Simulation summary

When Pd3CuSn4 in P-3m1 is calculated with r2SCAN+D3(BJ)-ATM, the formation energy is -0.4 eV/atom.
We ran rev-vdW-DF2 on a two-dimensional structure of ordered W0.5Mo0.5SeTe in Cm (thickness 1 layer) and found that its formation energy is -0.3 eV/atom.
We ran PBE on CaGa2Si2 in I4/mmm and found that its formation energy is -0.1 eV/atom.
We ran PET-MAD-S 1.6+D3(BJ) (machine-learned potential) on Ga3Te2S in C2/m and found that its formation energy is -0.5 eV/atom.
We ran SCAN on Ta2Mo in Fmmm (remark: doubtful: it includes the strain energy of another functional's geometry) and found that its formation energy is -0.1 eV/atom.
We ran PBE on CuAs2 in Pnnm and found that its formation energy is 0.1 eV/atom.
When MoReS3Se in Pmn21 is calculated with PBE+D3(BJ), the formation energy is -0.6 eV/atom.
When Ba2Zr7O16 in R-3 is calculated with SevenNet-l3i5 (machine-learned potential), the formation energy is -3.3 eV/atom.
When RuAl (Pm-3m) is measured, the formation enthalpy is -124 kJ/mol, or -0.643 eV per atom (give or take 0.017, by direct synthesis calorimetry). We ran MACE-MPA-0 (machine-learned potential) on B2 RuAl and found that its formation energy is -0.7 eV/atom.
When ordered BiSbSe1.5Te1.5 in Pm is calculated with r2SCAN+rVV10 (remark: doubtful: it includes the strain energy of another functional's geometry), the formation energy is -0.3 eV/atom.
When TaVC2 in R-3m is calculated with PBE (remark: doubtful: it includes the strain energy of another functional's geometry), the formation energy is -0.6 eV/atom.
We ran PBE+D3(BJ) on PdNb2S3Se3 in Cm and found that its formation energy is -0.8 eV/atom.
We ran PW91 on HfSeTe in P3m1 (remark: doubtful: it includes the strain energy of another functional's geometry) and found that its formation energy is -1.1 eV/atom.
When ordered Ga0.2Al0.6In0.2Sb in Cm is calculated with PBE+D4, the formation energy is -0.1 eV/atom.
When Cu2SeSO8 in Amm2 is calculated with SevenNet-0 (machine-learned potential), the formation energy is -0.8 eV/atom.
We ran PBEsol on ordered PtCuTe0.5S1.5 in I4/mmm and found that its formation energy is 0.0 eV/atom.
We ran PBE+D2 on YInGa4Al2N8 in Cm (remark: doubtful: it includes the strain energy of another functional's geometry) and found that its formation energy is -0.8 eV/atom.
When ordered Cs0.5K0.5AsF6 in P-1 is calculated with LDA (remark: doubtful: it includes the strain energy of another functional's geometry), the formation energy is -2.6 eV/atom.
When ordered BaZr0.5Ti0.5O3 in Fm-3m is calculated with PBEsol, the formation energy is -3.3 eV/atom.
We ran r2SCAN on WMoGeSi3 in Amm2 and found that its formation energy is -0.3 eV/atom.
When In2O3 (R-3c) is measured, the formation enthalpy is -925.92 kJ/mol, or -1.9193 eV/atom (α, 298 K). We ran PBEsol+D3(BJ) on corundum-type In2O3 in R-3c (remark: doubtful: it includes the strain energy of another functional's geometry) and found that its formation energy is -1.7 eV/atom.
When PtNiGe2 in Pmn21 is calculated with PBE, the formation energy is -0.3 eV/atom.
In the lab, SiO2 (alpha, P3121) shows a formation enthalpy of -910.94 kJ/mol (298 K). When keatite (SiO2) is calculated with MACE-MPA-0 (machine-learned potential), the formation energy is -3.0 eV/atom.
We ran RPBE on Mg3ZnS4 in P4/mmm (remark: doubtful: it includes the strain energy of another functional's geometry) and found that its formation energy is -1.2 eV/atom.
We ran LDA on Na3Ta2NbO9 in P-3m1 (remark: doubtful: it includes the strain energy of another functional's geometry) and found that its formation energy is -2.9 eV/atom.
We ran WC on ilmenite ZnSnO3 (remark: doubtful: it includes the strain energy of another functional's geometry) and found that its formation energy is -1.6 eV/atom.
When Ni2CuSn in Ama2 is calculated with SevenNet-0 (machine-learned potential), the formation energy is -0.1 eV/atom.
When CsRbNaScF6 in F-43m is calculated with PBEsol, the formation energy is -3.3 eV/atom.
We ran LDA on NiCo2Ge2 in P3m1 and found that its formation energy is -0.3 eV/atom.
When ordered Cd0.8Zn0.2Te in R3m is calculated with PET-OMAD-S (machine-learned potential), the formation energy is -0.4 eV/atom.
In experiments on RuSi (phase not stated), the formation enthalpy is -67 kJ/mol, or -0.347 eV/atom (298 K). When FeSi-type RuSi is calculated with PBE, the formation energy is -0.6 eV/atom.
When a two-dimensional structure of ordered Sn0.25Ge0.75S0.5Se1.5 is calculated with PBE (remark: doubtful: it includes the strain energy of another functional's geometry), the formation energy is -0.2 eV/atom.